First-principles data

compound & symmetry & system & experiment & method & remark & result \\
\hline
LiCdI$_3$ & No. 12 & uniaxial strain ε = -1.6% along [100] & - & HSE06+D3 & - & calculated band gap E$_g$ 3.6 eV \\
Y$_2$GeBr$_2$ & No. 164 & - & - & LDA & - & cell volume per atom 27 Å^3/atom \\
Ta3PdNi2 & P4/mmm & - & - & SOGGA11 & doubtful & electronic DOS in a window of about ±0.2 eV centered on the Fermi energy 0.998 states/eV per atom \\
Hf$_2$AlN & No. 160 & - & - & MACE-MPA-0 (machine-learned potential) & - & formation energy per atom -1.1 eV per atom \\
Sc$_2$GaAlN$_4$ & No. 82 & - & - & r²SCAN & - & conduction-band effective mass 1.77 mₑ \\
Ti4GaC2O & P-6m2 & - & - & r²SCAN & - & cell volume per atom 12 Å^3/atom \\
MgBi$_2$Te$_4$ & No. 166 & - & - & optPBE-vdW & - & formation energy per atom -0.4 eV per atom \\
CdZn$_4$Se$_4$Te & No. 160 & - & - & MACE-MPA-0+D3(BJ) (machine-learned potential) & - & formation energy per atom -0.6 eV per atom \\
Ba$_2$CaB$_6$O$_{12}$ & No. 148 & - & - & r²SCAN & - & conduction-band effective mass 0.55 mₑ \\
HfZrTi2V2Ru2 & P-4m2 & - & - & r²SCAN & not the ground state; doubtful & arithmetic mean of the Voigt and Reuss shear moduli 73.93 GPa; aggregate Young's modulus Y (VRH) 191.5 GPa; elastic stiffness coefficient c$_{11}$ 250.1 GPa; elastic stiffness coefficient c$_{12}$ 120.0 GPa; elastic stiffness coefficient c$_{13}$ 97.31 GPa; elastic stiffness coefficient c$_{33}$ 274.4 GPa \\
ZnCdSe$_4$ & No. 14 & - & - & CAM-B3LYP & - & calculated band gap E$_g$ 4.4 eV \\
W2Fe3Sb & P63/mmc & - & - & PET-OMat-S (machine-learned potential) & - & formation energy per atom 0.2 eV per atom \\
SrCu$_2$GeS$_4$ & No. 154 & uniaxial strain ε = +3% along [11$\bar{2}$0] & - & r²SCAN & - & E$_{strained}$ − E$_{unstrained}$ 4.567 meV atom⁻¹; σ (uniaxial, tension positive) 2.723 GPa \\
C$_{18}$H$_{10}$Cl$_2$N$_2$O$_4$ & No. 14 & under an applied pressure of 6 GPa & C18H10Cl2N2O4 (P21/c) at ambient pressure: volume = 10.73 Å³/atom (300 K, diffraction) & BEEF-vdW & - & cell volume per atom 9 Å^3/atom \\
Ba$_5$SrTi$_4$O$_{14}$ & No. 38 & - & - & rigid-ion Morse (force field) & - & cell volume per atom 14 Å^3/atom \\
CuGa$_2$Te$_4$ & No. 40 & - & - & r2SCAN+rVV10 & - & electronic DOS in a window of about ±0.4 eV centered on the Fermi energy 0.351 states/eV per atom; total-energy difference E − E(ordered I$\bar{4}$2m) 0.084 meV atom⁻¹ \\
C$_7$H$_8$O$_2$Te & No. 2 & under an applied pressure of 4 GPa & - & r2SCAN+D3(BJ)-ATM & doubtful: the cell isn't fully relaxed & cell volume per atom 9 Å^3/atom \\
Li2GeF6 & R3 & - & - & PBEsol+D3 & - & formation energy per atom -2.8 eV per atom \\
C$_7$H$_3$F$_2$As & No. 11 & - & - & rVV10 & without LO-TO splitting & highest optical phonon frequency at Γ 3161 cm⁻¹ \\
Ga4Al3As7 & P1 & - & - & HSE06@PBE & - & calculated band gap E$_g$ 1.8 eV \\
Na$_2$YLaTe$_4$ & No. 10 & - & - & HSE06 & - & cell volume per atom 33 Å^3/atom \\
Ge$_5$S$_2$SeTe$_2$ & No. 12 & - & - & r²SCAN & - & calculated lowest direct bandgap 0.271 eV \\
Ag$_3$MnF$_7$ & No. 8 & - & - & PET-OMat-S (machine-learned potential) & without LO-TO splitting & highest optical phonon frequency at Γ 558 cm⁻¹ \\
Ag2Sb2SeS5 & Cm & - & - & r²SCAN & - & unit cell dimension a 14.55 Å; lattice parameter b 3.805 Å; lattice parameter c 9.562 Å; density 4.647 g/cm3; nearest-neighbor distance averaged over all atoms 2.485 Å; β (conventional cell) 109.4 degrees \\